Calculated properties

SCAN run on cubic NdCrO3 (#221) finished: maximum atom-resolved spin moment = 2.849 Bohr magnetons [measured: NdCrO3 (orthorhombic perovskite, Pnma): ordered moment 2.6 μB (for Cr, neutron diffraction)]
PBEsol+SOC run on alpha-Mg3Bi2 finished: Voigt–Reuss–Hill shear modulus = 13.56 GPa, Hill Young's modulus EH = 36.29 GPa, elastic modulus C11 = 55.29 GPa, elastic modulus C12 = 35.94 GPa, elastic modulus C13 = 23.35 GPa, elastic modulus C33 = 61.33 GPa [measured: shear modulus 13.4 GPa (resonant ultrasound spectroscopy), Young's modulus 36 GPa (by resonant ultrasound spectroscopy)]
DFT (LDA) run on rhombohedral InSbSe2Te (#160) finished: elastic modulus C33 = 46.57 GPa, elastic modulus C44 = 11.06 GPa
SCAN run on CsCl-type RuAl, external pressure of 6 GPa finished: V/N = 12.7 Å³/atom [measured: RuAl (Pm-3m) at ambient pressure: volume 13.39 Å³/atom (diffraction)]
r²SCAN+D3(BJ) run on Nb4VSe8 (P63/mmc), at 2 GPa finished: calculated band gap = 0.00 eV
PBE+U run on monoclinic CuMnO2F2 (#14) finished: maximum atom-resolved spin moment = 3.420 Bohr magnetons
DFT-PBE run on YInB2N4 (Cm), at 5 GPa finished: maximum first-shell bond length around nitrogen = 2.087 Å, relative change in volume ΔV/V0 = -8.626 %
PW91 run on SrCaHfNbO6 (F-43m) finished: average DOS within approximately ±0.2 eV of the Fermi level = 0.218 states/eV per atom